tetragonal Ti6CN2 (space group P42/mnm), (103) facet by r2SCAN meta-GGA → surface energy 2.8 J/m²
orthorhombic Pd2TbGe (space group Pnma) by r2SCAN meta-GGA → formation energy -1.0 eV per atom
luberoite (Pt5Se4) by r2SCAN meta-GGA → formation energy -0.4 eV per atom; vs experimental value: formation enthalpy = -265.4 kJ/mol (298 K)
tetragonal Ni5GeP (space group P4/mmm), (001) facet, spin-paired calculation by DFT (PBEsol) → work function 5.4 eV
monoclinic trititanium pentoxide (space group C2/m) by DFT (PBEsol) → calculated band gap 0.0 eV; vs experimental value: band gap = 0.14 eV
Ag3BiSe4 (space group C2/m), (201) surface by r2SCAN meta-GGA → work function 5.2 eV
orthorhombic Hf3CN2 (space group Immm) by DFT (PBEsol) → magnetic moment 0.0 μB per atom
ScZr4Te8 (space group R-3m) by r2SCAN+rVV10 → elongation of the equilibrium shape 1, flatness of the equilibrium shape 1.313, share of the equilibrium shape on its main form of face 49 %, mean surface energy of the equilibrium shape 0.54 J/m², formation energy of a 5 nm particle -0.994 eV per atom, sphericity of the equilibrium shape 0.89
tetragonal WTa8 (space group I4/mmm), (301) facet by r2SCAN+rVV10 → surface energy 3.0 J/m²
monoclinic calcium metavanadate (space group C2/m) by HSE06 hybrid DFT → calculated least direct gap 4.22 eV
monoclinic Hf8CrZn7F48 (space group C2/m) by PBE0 → volume 16 Å³ per atom
hexagonal ScAuO2 (space group P63/mmc) by r2SCAN meta-GGA (remark: without LO-TO splitting) → highest zone-center phonon 694 cm⁻¹
orthorhombic PdGeS (space group Pca21) by HSE06 hybrid DFT → calculated band gap 0.5 eV
triclinic VAl15Y16O48 (space group P-1), (011) facet by r2SCAN meta-GGA → surface energy 1.7 J/m²
orthorhombic Co3Mn (space group Pmmn) by r2SCAN meta-GGA → largest atomic moment 3.38 μB, magnetisation 2.23 T, size of the spin polarisation at Fermi level 69 %, lead of parallel spins over the best other order 56 meV per magnetic atom; vs experimental value: Co0.75Mn0.25 (alloy, Fm-3m): ordered moment = 0.6 μB (for Co, average moment), saturation moment per atom = 0.5 μB (magnetisation)
tetragonal InSb2Se (space group P4/mmm) by DFT (PBEsol) → volume 27 Å³ per atom
orthorhombic La2SiN3 (space group Cmce), neutral N vacancy defect (VN), under nitrogen-rich conditions by r2SCAN meta-GGA → formation energy 3.6 eV
Rb2Ga2B2P4O16(OH)2 (space group P-1) by r2SCAN meta-GGA → bulk modulus 77 GPa
orthorhombic VScO3 (space group Ibca) by r2SCAN+U → overpotential of oxygen evolution 1.39 V, free energy of the step from OH to O 0.29 eV, free energy of adsorbed OH 0.50 eV, distance from 1.6 eV of the free energy of the step from OH to O 1.31 eV
rhombohedral Ir2Ac4NCl (space group R-3m), spin-paired calculation by r2SCAN+D4 → formation energy -1.1 eV per atom
In3AsSe6 (space group P-1) by DD-RSH-CAM with spin-orbit coupling → calculated excess of the least direct gap over the band gap by DD-RSH-CAM 0.51 eV
monoclinic VNdO3 (space group P21/m) by r2SCAN+U → energy of a vacancy of O in a face 5.59 eV
monoclinic Al2Ge2O7 (space group C2/c) by r2SCAN meta-GGA → bulk modulus 121 GPa
rhombohedral ordered Mg0.8Zn0.2Se (space group R3m) by r2SCAN meta-GGA → magnetic moment 0.0 μB per atom